Computed values

Formula, Space group, Case, measured, Functional, Remark, Result
CaP2O4F4, C2/c, -, -, r²SCAN, -, mean atomic volume 14.3 Å3/atom
"SnO2 with 15% GeO2, doped with 10^15.4 cm⁻³ Al, grown at 600 °C with anion share 1 and 10^0 bar of hydrogen", -, -, -, r2SCAN, "hydrogen from H2 or its compound with the anion, whichever gives it the lower chemical potential", E_F(300 K) 0.259 eV; log10 of the solid solubility limit in atoms/cm³ 16.77; chemical-potential supersaturation -0.409 eV
Pb(AsF6)F3 (1 0 0), No. 15, -, -, band alignment in G0W0 (on r2SCAN's bands), -, ionization energy (G0W0) 13.39 eV; depth of the G0W0 conduction band minimum below the vacuum level at the most stable surface 8.71 eV
Cu3PSe4, No. 31, -, band gap = 1.35 eV (optical band gap), HSE, -, "computed smallest direct band-gap energy E_g,dir 1.07 eV"
KAuH2, R-3m, -, -, r²SCAN, -, D_calc 4.59 g/cm^3; energy of cohesion 2.51 eV/atom
10^16.5 cm⁻³ Li-doped CuI from growth at 200 °C and anion share 0.7, -, -, -, HSE (33% exact exchange) with PBEsol spin-orbit shift, -, acceptor energy level 0.150 eV
Ti2N2S, No. 164, -, -, r²SCAN, -, mean atomic volume 12.1 Å3/atom
CoNi2Cu2, No. 139, -, -, r²SCAN, -, enthalpy of formation 0.02 eV/atom
Ac2OsGa (0 0 1), No. 59, -, -, r2SCAN+rVV10, -, surface energy 0.66 J/m^2
ZnIn2Te2O10, No. 136, -, -, r²SCAN, -, net magnetization 0.00 μB per atom
NdAl3C3, No. 194, -, -, r²SCAN, 4f moments left out, net magnetization 0.00 μB per atom
LaCoSi3, I4mm, "(110) surface, no spin", -, r²SCAN, -, vacuum work function 3.92 eV
"WZ-AlGaN2 layer (thickness d = 20 µm, doping N = 4 × 10¹⁵ cm⁻³)", -, -, -, "PBE bands corrected to HSE06 with PBE electron-phonon scattering, in energy-diffusion and device equations", -, breakdown voltage 4840 V; peak electric field at breakdown 3.25 MV/cm
Mg2PtSi, No. 194, -, -, r²SCAN, -, enthalpy of formation -0.66 eV/atom
RbOH, No. 62, -, RbOH (orthorhombic): density = 3.2 g/cm³ (298 K), r²SCAN, -, D_calc 3.61 g/cm^3; decomposition energy (negative if stable) -194 meV atom⁻¹; energy of cohesion 3.38 eV/atom
CsCuThTe3, No. 63, -, -, r²SCAN, -, computed E_gap 1.41 eV
Cs2SnF4, No. 107, -, -, r2SCAN+rVV10, -, net magnetization 0.00 μB per atom
Ba3IrC, No. 63, -, -, r2SCAN+rVV10, -, D_calc 5.20 g/cm^3; energy of cohesion 4.55 eV/atom; density of states at the Fermi energy 0.565 per eV per atom
TiS, No. 187, -, TiS (P63/mmc): density = 4.57 g/cm³ (x-ray), r²SCAN, -, D_calc 4.47 g/cm^3; decomposition energy (negative if stable) -124 meV atom⁻¹; energy of cohesion 5.47 eV/atom; density of states at the Fermi energy 0.15 per eV per atom
ZIF(Zn) with Cl at ligand site 2 and H at sites 4 and 5, -, -, -, r2SCAN-D4, -, D_calc 1.10 g/cm^3
Ba2CdAs2, Cmc21, -, -, HSE, -, computed E_gap 1.02 eV
CaNiH3, Pm-3m, "(110) surface, no spin", -, r2SCAN+rVV10, -, surface energy 1.12 J/m^2
Hf/AlN (12 ML)/GaN at −1% strain with In in channel plane 2, -, -, -, LDA, planes in order from the GaN, sheet carrier concentration 47.2 10¹²/cm²; mean energy barrier height 1.46 eV; smallest buckling of any nitride plane 0.55 Å; 2DEG depth 3.34 Å; energy splitting between quantized subbands 1.01 eV
Cs2ZnO2, Ibam, interstitial O, -, r²SCAN, -, E_b of one added O atom 0.47 eV; excess volume of the cell with one added O atom over the pristine cell 22.2 Å³; M_tot(host cell + one O atom) − M_tot(host cell) 0.00 μ_B